First-principles data

| Formula | Symmetry | Case | Method | Remark | Result | observed |
|---|---|---|---|---|---|---|
| NbSe8Zr3 | No. 25 | - | GFN1-xTB (tight binding) | doubtful: it relaxed to a cell whose proportions differ from the given one's by over 8% | frequency of the lowest Γ-point optical mode (negative values denote imaginary frequencies) 22.19 cm-1 | - |
| B2NP | No. 35 | at 1 GPa | PBE+D3(BJ) | - | mean atomic volume 12.2 Å³/atom | - |
| TaNb5CN5 | P3m1 | - | DFT-r2SCAN | - | formation enthalpy -1.03 eV atom⁻¹ | - |
| Al2BeCSi | No. 156 | at 3 GPa | DFT-r2SCAN | - | mean atomic volume 14.2 Å³/atom | - |
| HfO8Si3 | No. 3 | -0.75% biaxial strain in the (001) plane | DFT (LDA) | - | theoretical minimum direct band gap 4.708 eV | - |
| Zn8Se7Te | R3m | -0.75% uniaxial strain along [0001] | DFT-PBEsol | - | electron effective mass 0.09 mₑ | - |
| BiSbO4 | Cmmm | +2.4% uniaxial strain along [001] | HSE06@PBE | - | theoretical minimum direct band gap 3.077 eV | - |
| benitoite (BaO9Si3Ti) | - | -1% biaxial strain in the (10-10) plane | rigid-ion Morse (force field) | - | mean atomic volume 13.6 Å³/atom | unstrained BaO9Si3Ti (P-6c2): volume = 13.31 Å³/atom (diffraction) |